Computed values

Measurements on KMnF3 (Pm-3m) find a volume of 14.70 Å³/atom (298 K, diffraction). At the DFT-PBE level, cubic perovskite potassium manganese fluoride (remark: not the ground state) shows a volume of 15.3 Å³ per atom.
At the DFT (LDA) level, Zr$_{2}$SnBaO$_{6}$ (Pmm2) shows a volume of 14.2 Å³ per atom.
According to DFT (LDA), LuB$_{6}$ (lutetium hexaboride) (Pm$\bar{3}$m) has a volume of 9.3 Å³ per atom.
At the rVV10 level, trigonal VMoSSe₃ (P3m1, #156) shows a volume of 20.5 Å³ per atom.
According to DFT-PBE, ordered Sc$_{0.8}$In$_{0.2}$N (C2/m) (ε_[100] = -2%, uniaxial) has a volume of 11.7 Å³ per atom.
At the DFT-PBE level, CoZrHfP (P2$_{1}$/m) (ε_[100] = -1.5%, uniaxial) shows a volume of 16.3 Å³ per atom.
At the DFT-PBEsol level, Al$_{2}$InScO$_{6}$ (R3) ((0001) plane strained biaxially by -3%) shows a volume of 9.6 Å³ per atom.
At the DFT-PBEsol level, LuCsS$_{2}$ (R$\bar{3}$m) shows a volume of 26.8 Å³ per atom.
At the DFT-PBEsol level, VGaCGe (P3m1) (at p = 1.5 GPa) shows a volume of 15.3 Å³ per atom.
According to DFT-r2SCAN, Zn2SeTe (P3m1) has a volume of 25.5 Å³ per atom.
According to DFT-PBE, Pd$_{2}$SrAs$_{2}$ (I4/mmm) has a volume of 20.4 Å³ per atom.
In the lab, ZrSiO4 (I41/amd) shows a volume of 10.94 Å³/atom (diffraction). At the revPBE level, ZrSiO$_{4}$ (zirconium silicate) (Cmmm) shows a volume of 10.7 Å³ per atom.
According to PET-OMat-S (machine-learned potential), Pb3HgS4 (P3m1) has a volume of 33.4 Å³ per atom.
Measurements on CdGa2Se4 (I-4) find a volume of 25.28 Å³/atom (diffraction). According to DFT-PBE, CdGa$_{2}$Se$_{4}$ (cadmium gallium selenide) (Fd$\bar{3}$m) has a volume of 24.4 Å³ per atom.
At the CHGNet 0.3.0 (machine-learned potential) level, ordered PbS$_{0.5}$Se$_{0.5}$ (P4/nmm) shows a volume of 28.8 Å³ per atom.
At the DFT (LDA) level, NaInClI (R3m) (at 2 GPa) shows a volume of 27.6 Å³ per atom.